First-principles data

rhombohedral BiFeO3 (space group R3c), at 7.5 GPa by HSE06 hybrid DFT -> magnetic moment per atom 0.00 μB per atom; vs experiment: BiFeO3 (perovskite): saturation moment per atom 0.01 μB (in a saturating field, 5 K, weak ferromagnetism of canted antiferromagnet, epitaxial film, SQUID magnetometry)
ordered Si$_{0.5}$Ge$_{0.5}$ (space group P6$_{3}$/mmc) by DFT-LDA -> near-Fermi-level density of states (DOS, window half-width ≈ 0.2 eV) 0.348 states/eV per atom, Fermi-surface average of v$_{F}$ 11.69 10⁵ m/s
rock-salt GeSe (space group Fm-3m) by GGA-PBEsol -> atomic volume 21.4 A^3/atom; vs experiment: GeSe (Pnma): volume 22.57 Å³/atom (diffraction)
B$_{2}$Fe$_{3}$Ni$_{3}$ (space group P2$_{1}$) by GGA-PBE -> maximum local spin moment 2.290 Bohr magnetons